First-principles data

GeSnO₄ in Cmmm, (010) face, 13.1 Å thick film; HSE06@PBE; computed band gap: 2.51 eV
ZrSnSSe₃ in Cm; PBE+D3(BJ); computed band gap: 0.00 eV
TiRuTe in F-43m, (110) surface, 4.3 Å film; r2SCAN; computed band gap: 0.26 eV
GaAl₃O₆ in R3̄, (112̄0) face, 9.7 Å thick film; PBE0@PBE; computed band gap: 5.69 eV; vs experimental value: GaAl3O6 (alloy, R-3c): band gap 7.88 eV (film, XPS energy-loss onset)
zirconium titanate (ZrTiO₄) in C2; PBEsol; computed band gap: 2.49 eV; vs experimental value: ZrTiO4 (alloy, Pbcn): band gap 3.65 eV (diffuse reflectance at room temperature)
zinc-blende CdTe in F-43m, (110) surface, 4.7 Å film; HSE06@PBE; computed band gap: 2.61 eV; vs experimental value: bulk CdTe (F-43m): band gap 1.4 eV (298 K, direct)
PdNi in R3̄m, (101̄0) face, 6.2 Å thick film; PBE; computed band gap: 0.00 eV
diberyllium boride (Be₂B), (111) film, ~11 Å thick, outermost Be replaced by Mn; RPBE; computed band gap: 0.00 eV
scotlandite (lead sulfite), (010) face, 5.3 Å thick film; PBEsol; computed band gap: 3.27 eV
MgCdZn₂O₄ in Amm2; PBE+D4; computed band gap: 0.75 eV
ZrTaC2 in R-3m, (11-20) surface, 6.4 Å film; PBEsol; computed band gap: 0.00 eV
alumina (Al₂O₃) in P3₁21, (0001) face, 5.5 Å thick film; LDA; computed band gap: 3.41 eV; vs experimental value: bulk Al2O3 (α, R-3c): band gap 8.8 eV (300 K)
molybdenum mononitride (MoN) in P6₃/mmc, (112̄0) face, 7.1 Å thick film; LDA; computed band gap: 0.00 eV; vs experimental value: bulk MoN (P63mc): band gap 0 eV (a metal, no gap)
BaPbHf2O6 in P4/mmm; PBE0; computed band gap: 5.44 eV
MoSi2-type FeAl₂, (100) face, 8.9 Å thick film; LDA (remark: doubtful); computed band gap: 0.00 eV
iron (Fe) in Fm3̄m, (001) face, 5.1 Å thick film; r2SCAN (remark: doubtful); computed band gap: 0.00 eV; vs experimental value: bulk Fe (Im-3m): band gap 0 eV (a metal, no gap)
BiSbSe2I2 in Pmc21; HSE06@PBE; computed band gap: 2.02 eV
Bi₂TeSe₂ in C2/m, sheet, 2 ML; PBE+D3(BJ); computed band gap: 0.48 eV; vs experimental value: bulk Bi2TeSe2 (alloy, R-3m): band gap 0.25 eV (ARPES at 10-80 K)
Ga₂SeS in P6₃mc, sheet, layer number N = 1; r2SCAN+D3(BJ); computed band gap: 2.71 eV
SiGe in Ama2, (010) face, H-terminated 11.1 Å slab; SCAN; computed band gap: 1.30 eV; vs experimental value: Si0.5Ge0.5 (alloy, amorphous): optical gap 1.43 eV (film, hydrogenated a-Si,Ge:H, about 50 at.% Ge, magnetron sputtered, Tauc plot)
galena (lead sulfide), (110) face, 12.5 Å thick film; HSE06; computed band gap: 1.60 eV; vs experimental value: bulk PbS (Fm-3m): band gap 0.41 eV (bulk)
CdZn₂S₃ in I4̄m2; RPBE; computed band gap: 1.70 eV
wurtzite indium phosphide in P6₃mc, (101̄0) face, 14.6 Å thick film; PBE; computed band gap: 0.85 eV; vs experimental value: InP (P63mc): band gap 1.42 eV (nanostructure, 300 K, photoluminescence)
Ir₂NiSi₆ in Immm, (100) face, 3.9 Å thick film; LDA; computed band gap: 0.00 eV
In₃Ga₂AlP₆ in Pm; HSE06@PBE; computed band gap: 1.69 eV
HZO (HfZrO₄) in P2₁/c, (001) face, 5.4 Å thick film; PBEsol; computed band gap: 3.60 eV
SrCaCrReO₆ in F4̄3m; PBE+U (remark: doubtful); computed band gap: 0.00 eV
Ti4PdPt3SnSi3 in R3m; AM05; computed band gap: 0.80 eV
CuAu-ordered AlGaAs2 in P-4m2; r2SCAN+D3(BJ); computed band gap: 1.52 eV
WMo₂S₆ in Cm, sheet, 2 ML; LDA; computed band gap: 1.14 eV
platinum disulfide (PtS₂) in P3̄m1, sheet, 3 ML; SCAN; computed band gap: 0.78 eV; vs experimental value: PtS2 (1T layered, P-3m1): band gap 1.03 eV (few layers, film, 3.8 nm, 77 K, STS)
InN, (10-10) film, about 12 Å thick; r2SCAN; computed band gap: 0.37 eV